Crystal  Symmetry  System  Theory  Result  observed
Al$_{4}$AsS$_{3}$  I4/mmm  +3.6% axial strain in the [001] direction  DFT-r2SCAN  softest optical mode frequency at q = 0 (negative if unstable) -132.3 cm^-1  -
LiScPtSi  F-43m  +2% biaxial strain in the (001) plane  SCAN  computed band gap 1.19 eV  -
CaZn$_{2}$SSe$_{2}$  I-4m2  -  DFT-HSE06  density ρ 3.918 g/cm³; average nearest-neighbor distance ⟨d$_{NN}$⟩ 2.494 angstrom; unit cell dimension a 4.104 angstrom; cell length c 18.16 angstrom; avg. NN distance at the Ca site (4 neighbors) 2.794 angstrom  -
diamond cubic tin  -  -1% axial strain in the [110] direction  GFN1-xTB (tight binding)  cell volume per atom 34.3 Å3/atom  unstrained Sn (Fd-3m): volume = 34.19 Å³/atom (diffraction)